Calculated properties

When AlIn2Sb3 in I-4m2 is calculated with HSEsol (remark: without LO-TO splitting), the ω_max(Γ) is 318 cm^-1.
When HgSiN in P-3m1 is calculated with G0W0 from r2SCAN, the inelastic lifetime τ of 2 eV electrons in the G0W0 approximation is 5.5 fs, the inelastic mean free path of electrons at 2 eV from one-shot GW is 4.4 nm, the inelastic mean free path of electrons at 5 eV from one-shot GW is 1.7 nm, the G0W0 hole lifetime at 2 eV is 8.7 fs and the hole IMFP at 2 eV (G0W0) is 8.6 nm.
We ran PBEsol on AlB4Dy in Cmmm and found that its resistivity of a square wire of width 8 nm at 300 K is 17.5 micro-ohm cm.
We ran r2SCAN+rVV10 on Ta3Rh4In2Sb3 in P-43m and found that its calculated electronic band gap is 0.50 eV.
We ran r2SCAN+rVV10 on the (001) surface of Sc2GaAl5 in P4/mmm and found that its surface energy per unit area is 1.40 J/m².
When AsCa2O8Re in C2 is calculated with r²SCAN, the ΔEf is -2.36 eV atom⁻¹.
We ran r²SCAN on CdGeSe4Zn (121) in I-4 and found that its surface energy per unit area is 0.38 J/m².
We ran phonons alone in PBEsol, with the spins held in order, at 300 K on Hf2Co17 in R-3m and found that its mean free path of conduction electrons at 300 K limited by lattice vibrations alone is 17.6 nm and its phonon-limited electrical resistivity at 300 K is 18.54 micro-ohm cm.
We ran HSE06+D3 on CdS2Zn in I-42d and found that its ΔEf is -0.85 eV atom⁻¹.
We ran HSE06 on MgN4Zn5 in C2 and found that its cell volume per atom is 11.4 Å3/atom.
We ran r²SCAN on B12NSc2Zr5 in R-3m (spin-orbit: if heavy) and found that its 300 K resistivity of 8-nm-wide square nanowires from r2SCAN, corrected for spin-orbit interaction where applicable is 37.3 micro-ohm cm.
When O4PtSn (11-1) in P2/c is calculated with r²SCAN, the surface energy per unit area is 1.55 J/m².
We ran r2SCAN+rVV10, harmonic on GaHfSb in Fdd2 (element: Sb) and found that its lowest zone-centre optical mode frequency calculated with r2SCAN (negative if imaginary) is 76 cm^-1, its highest Γ-point phonon frequency without LO-TO splitting (r2SCAN) is 216 cm^-1, its lowest cell-doubling phonon frequency (r2SCAN, negative if imaginary) is 58 cm^-1, its r2SCAN imaginary soft-mode frequency (most negative value, 0 if none) is 0 cm^-1, its ω_max (r2SCAN) is 216 cm^-1 and its avg. phonon freq. (DFT, r2SCAN) is 131 cm^-1.
When InMg2SbTe2 in P3m1 is calculated with r2SCAN+rVV10, the B0 is 41 GPa.
When monoclinic tungsten dioxide is calculated with Boltzmann equation in r2SCAN (remark: without scattering by electrons), the r2SCAN Boltzmann-transport lattice thermal conductivity anisotropy (highest/lowest direction) at 300 K is 1.17, the lowest directional κL at 300 K (r2SCAN, phonon BTE) is 47.06 W/m·K and the lattice thermal conductivity (κxx + κyy + κzz)/3 at 300 K in r2SCAN is 50.6 W/m·K.
We ran r2SCANh on CuO3Ta in R-3c and found that its calculated direct gap Eg^dir is 1.76 eV and its density is 8.87 g/cm3. Experimentally, it has a band gap of 2.23 eV (powder, diffuse reflectance).
When Ni2Ga2Al in P-3m1 is calculated with r2SCAN, from the Fermi surface, the mean plasma energy ħω_p is 5.54 eV.
When rutile titania in P4_2/mnm is calculated with G0W0 with the Bethe-Salpeter equation (from r2SCAN), the calculated optical energy gap from BSE on top of G0W0 is 3.20 eV, the lowest zero-momentum exciton energy EX (G0W0/BSE) is 3.23 eV and the calculated exciton binding energy included in the optical gap is 0.23 eV. When it is measured, the band gap is 3.0 eV (rutile, direct).
When As2STe2 in R-3m is calculated with HSE06+D3, the calculated direct gap Eg^dir is 0.83 eV, the calculated Eg (with SOC) is 0.51 eV, the density is 6.14 g/cm3 and the decomposition energy ΔEd (compound minus competing phases) is 18 meV/atom.
We ran r²SCAN on AlB6Mg3O in R3m (spin-orbit: if heavy) and found that its minimum over directions of the phonon-limited resistivity ρ at 300 K (r2SCAN, with SOC correction if any) is 6.84 micro-ohm cm, its resistivity anisotropy ρ_max/ρ_min (r2SCAN, with any spin-orbit correction) is 8.86, its Ziman resistivity ρe-ph at T = 77 K (r²SCAN plus SOC correction, if any) is 0.20 micro-ohm cm, its phonon-limited TCR at 300 K is 0.624 % per K, its Drude relaxation time at 300 K (r2SCAN, with any spin-orbit correction) is 25.0 fs and its Drude plasma frequency from r2SCAN, SOC-corrected where applicable is 4.49 eV.
When Sr3Sc2Si3O12 in Ia-3d is calculated with r²SCAN, the B0 is 140 GPa.
When Au2Y in I4/mmm is calculated with r²SCAN, the current spin polarization P (majority minus minority) is 0.00 %, the min. plasma freq. over all directions is 4.82 eV, the largest principal plasma frequency is 5.14 eV, the ρλ is 15.9 10⁻¹⁶ Ω m², the ρ0λ along the optimal transport axis is 13.9 10⁻¹⁶ Ω m² and the resistivity–mean free path product along the least favorable axis is 17.1 10⁻¹⁶ Ω m².
We ran anisotropic Eliashberg theory in r2SCAN on Hf3N6NbTi2 in Cm and found that its anisotropic Eliashberg Tc (r2SCAN) is 11.1 K.
We ran r²SCAN on CMoNTa in P3m1 and found that its shear modulus is 243 GPa and its modulus of elasticity is 594 GPa.
When Ga2MgP4Sn in I-4 is calculated with r²SCAN, the cell volume per atom is 22.5 Å3/atom.
We ran r2SCAN+rVV10 on AuBi2 (01-11) in P-3m1 and found that its workfunction is 4.23 eV.
We ran r2SCAN+rVV10 on Bi2RuTe4 in R-3m (remark: without spin-orbit coupling) and found that its calculated electronic band gap is 0.23 eV.
We ran r²SCAN on Ir2Sb4SnTe (110) in Pnnm (remark: may be polar) and found that its surface energy per unit area is 1.06 J/m².
We ran derived from AMSET without the carriers' screening of phonons (r2SCAN's bands fitted to HSE06's, with spin-orbit coupling), and from the phonons' Boltzmann equation (r2SCAN+rVV10) on Hg3ZnS4 in Pmn21 and found that its maximum p-type thermoelectric figure of merit at 600 K (κL scaled from 300 K) is 0.98.
When Hg2Ni3O8Te in P4_332 is calculated with r2SCAN+U (remark: the magnetic order is undecided), the total magnetic moment per atom is 0.14 μB per atom.
We ran r²SCAN on BeSi3H6 in P-1 and found that its density is 1.05 g/cm3, its decomposition energy ΔEd (compound minus competing phases) is 43 meV/atom and its cohesive energy per atom is 3.17 eV atom⁻¹.
When AsSiTi in P4/nmm is calculated with PBEsol, the ΔEf is -0.72 eV atom⁻¹.